DFT results

When SSe3Ti2 (C2/m) is calculated with rVV10, the calculated band gap is 0.00 eV.
When chalcopyrite copper aluminium disulphide is calculated with HSE, the calculated band gap is 3.16 eV. Experimentally, CuAlS2 (I-42d) has a band gap of 3.5 eV (chalcopyrite, 298 K).
When AgCu2SbTe4 (I-42m) (at 6 GPa) is calculated with HSE (remark: doubtful), the calculated band gap is 0.47 eV.
When InGa3P2Sb2 (C2) is calculated with revPBE0, the calculated band gap is 1.81 eV.
We ran HSE on MgNb2Ti (P4/mmm) (on the lattice of MgZr2Ti) and found that its calculated band gap is 0.00 eV.
When C4GeSi3Sn2 (P3m1) is calculated with HSE, the calculated band gap is 0.00 eV.
When SeTeZn2 (Cm) is calculated with HSE12, the calculated band gap is 2.23 eV. When ZnSe0.5Te0.5 (alloy, F-43m) is measured, the band gap is 2.3 eV.
We ran PBEsol+D3(BJ) on In2Ga2AsP2Sb (P2) (at 0.5 GPa) and found that its calculated band gap is 0.00 eV.
We ran GGA-PBEsol on AlRu2 (P-3m1) (remark: not the ground state) and found that its calculated band gap is 0.00 eV.
When CdMg2Te4Zn (Pm) is calculated with r²SCAN, the calculated band gap is 2.03 eV.
We ran SOGGA11-X on lithium indium ditelluride (LiInTe2) (P-3m1) and found that its calculated band gap is 2.27 eV. In experiments on LiInTe2 (chalcopyrite, I-42d), the band gap is 1.46 eV.
When Cr3FeMo2 (R-3m) (at 12 GPa) is calculated with HSE, the calculated band gap is 0.00 eV.
We ran LDA on BaSr3Mg2Sb2As2 (Cm) and found that its calculated band gap is 0.68 eV.
We ran HSE on Hf3LuPd4 (Cm) and found that its calculated band gap is 0.00 eV.
We ran r2SCAN+rVV10 on Al2Co3Nb (P4/mmm) and found that its calculated band gap is 0.00 eV.
We ran RS-DDH on ZnCd2Se3 (P3m1) (-3% uniaxial strain along [0001]) and found that its calculated band gap is 1.68 eV. Experimentally, unstrained ZnCd2Se3 (alloy, P63mc) has a band gap of 1.99 eV (295 K, photoluminescence).
We ran HSEsol on N2NbV (Pmm2) (superlattice, 1/1 stacking) and found that its calculated band gap is 0.00 eV.
When KScTe2 (R-3m) is calculated with GGA-PBEsol, the calculated band gap is 0.67 eV.
When rock-salt burnt lime ([110] axis strained uniaxially by +3%) is calculated with GLLB-SC, the calculated band gap is 7.22 eV. As measured, unstrained CaO (Fm-3m) has a band gap of 6.9 eV (direct, from optical data).
When CrNi5 (F-43m) is calculated with PBEsol+DMFT (remark: not the ground state), the calculated band gap is 0.00 eV.
When Fe2Co (I4/mmm) (at 8 GPa) is calculated with AM05, the calculated band gap is 0.00 eV.
When AuGaNi2 (Fm-3m) is calculated with GGA-PBEsol, the calculated band gap is 0.00 eV.
When CSiSn6 (P3m1) is calculated with r²SCAN, the calculated band gap is 0.00 eV.
We ran HSE on Ba2LaO6Sb (Fm-3m) (constrained to the Ba2HoSbO6 lattice) and found that its calculated band gap is 6.02 eV.
When Ag2AsLiSe3Te (P1) is calculated with r²SCAN, the calculated band gap is 0.67 eV.
We ran r²SCAN on HgI3PZn2 (Pm) and found that its calculated band gap is 1.89 eV.
When Hf2O8SnV (Cmm2) is calculated with revPBE0, the calculated band gap is 3.72 eV.
When OPtTi2Zr (I4/mcm) is calculated with HISS, the calculated band gap is 0.00 eV.
We ran HSE on HfO2 (P42/nmc) (+3% uniaxial strain along [001]) and found that its calculated band gap is 6.41 eV. When unstrained HfO2 (amorphous) is measured, the band gap is 5.7 eV (electron energy loss spectroscopy).
When GaScInN3 (Imm2) is calculated with PBE0, the calculated band gap is 3.03 eV.
We ran HSE on RbScSe2 (P-3m1) (constrained to the KScSe2 lattice) and found that its calculated band gap is 2.41 eV.
We ran LDA on Cl6InK2Tl3 (C2) (constrained to the K2Tl3InBr6 lattice) and found that its calculated band gap is 2.78 eV.